Computed values

compound & symmetry & system & theory & remark & result & experiment \\
\hline
Ga3NAs2 & Imm2 & (100) surface, 3.8 Å film & LDA & - & electron affinity 3.64 eV & - \\
L10 CoPt & - & (110) surface plane, 5.6-Å-thick slab & PBEsol & - & work function 5.27 eV & - \\
SnGeSi$_4$N$_8$ & No. 6 & neutral silicon vacancy (site 1 of 4), 28-atom supercell, referenced to the pure elements & SevenNet-0 (machine-learned potential) & - & formation energy 10.31 eV & - \\
Co2Pd & P-3m1 & (11-20) surface, 6.6 Å film & PBE & - & mean distance to the nearest neighbour 2.422 Å; distance between the film's outermost nuclei 5.535 Å; shortest distance between two atoms 2.329 Å & - \\
ordered Mg$_{0.25}$Cd$_{0.75}$O & No. 38 & - & r2SCAN & - & formation energy -1.57 eV per atom & - \\
WC-type niobium nitride & - & (11$\bar{2}$0) surface plane, 10.3-Å-thick slab & revPBE & - & density of states within about 0.2 eV of the Fermi level 0.468 states/eV per atom & - \\
PtPb$_4$ & No. 125 & (100) surface plane, 10.0-Å-thick slab & r2SCAN & - & density of states within about 0.2 eV of the Fermi level 0.469 states/eV per atom & - \\
Cu$_3$TaSe$_2$S$_2$ & No. 35 & - & PBEsol & - & hole mass (harmonic mean over directions) 0.611 m_e; energy of mixing from Cu3TaS4 and Cu3TaSe4 in the P-43m structure -3.727 meV/atom & - \\
BaNiS2 & P4/nmm & (001) surface, 8.8 Å film & PBEsol & - & density of states within about 0.2 eV of the Fermi level 0.463 states/eV per atom & - \\
ordered Sn$_{0.25}$Si$_{0.75}$ & No. 164 & substitutional germanium on the silicon site (next to 4 Si), 1 of 24 replaced & MACE-MPA-0 (machine-learned potential) & - & substitution energy -0.07 eV & - \\
ordered In$_{0.5}$Al$_{1.5}$O$_3$ & No. 146 & substitutional tin on the indium site, 1 of 4 replaced & PBEsol & - & lattice constant a 4.981 Å; lattice constant c 13.32 Å; mean distance from the doped site to its 6 nearest neighbours 2.220 Å; change in volume per atom 0.649 % & - \\
Fe$_2$CoNiB$_4$ & No. 6 & - & MACE-MPA-0 (machine-learned potential) & - & formation energy -0.32 eV per atom & - \\
Fe$_2$CoNi & No. 123 & (110) surface plane, 8.1-Å-thick slab & PBEsol & doubtful: the cells may differ in a second way, such as a distortion that only some of them made, so their differences needn't come from the stated change & mean distance to the nearest neighbour 2.373 Å; distance between the film's outermost nuclei 6.309 Å; shortest distance between two atoms 2.352 Å & - \\
Cd$_2$HgS$_2$Se & No. 8 & - & HSE06@PBE & - & theoretical widest gap near the Fermi level 1.276 eV; theoretical gap between filled and empty levels 1.276 eV & - \\
SnSi$_2$ & No. 12 & substitutional arsenic on the tin site (next to 1 Si and 3 Sn), dopant: As, 12.5% & LDA & - & density of states within about 0.4 eV of the Fermi level 0.188 states/eV per atom & - \\
Hf$_2$Zr$_2$S$_5$Se$_3$ & - & free-standing 2D crystal & HSE06 & - & theoretical band gap 1.33 eV & - \\
2H-tantalum disulfide & No. 194 & free-standing 2D crystal, 1L & PBE+D3(BJ) & - & work function 5.91 eV & TaS2 (P63/mmc): work function 5.6 eV \\
Ag$_3$Zn & No. 221 & (111) surface plane, 11.5-Å-thick slab & PBEsol & - & work function 4.58 eV & - \\
ordered Sn$_{0.5}$Ge$_{0.5}$O$_2$ & No. 65 & neutral hydrogen interstitial, 24-atom supercell, referenced to the pure elements & RPBE & doubtful: it includes the strain energy of another functional's geometry & formation energy 0.54 eV & - \\
K2AuSb & Cmcm & - & PBE & doubtful & static dielectric constant 14.4 & - \\
ordered GaSe$_{0.5}$S$_{0.5}$ & No. 160 & free-standing 2D crystal, 1L & PET-OMat-S+D3(BJ) (machine-learned potential) & - & formation energy -0.58 eV per atom & - \\
Sn$_2$Ge$_5$Si$_5$ & No. 156 & neutral germanium vacancy (site 1 of 5), 36-atom supercell, referenced to the pure elements & PBE & - & formation energy 2.92 eV & - \\
Zr$_2$Ti$_2$NbN$_5$ & No. 12 & - & PET-MAD-S 1.6 (machine-learned potential) & - & bulk modulus 232 GPa & - \\
TaCuS$_2$ & No. 186 & substitutional zirconium on the tantalum site, 1 of 8 replaced & PBE & - & lattice constant a 3.412 Å; lattice constant c 13.23 Å; mean distance from the doped site to its 6 nearest neighbours 2.558 Å; change in volume per atom 1.347 % & - \\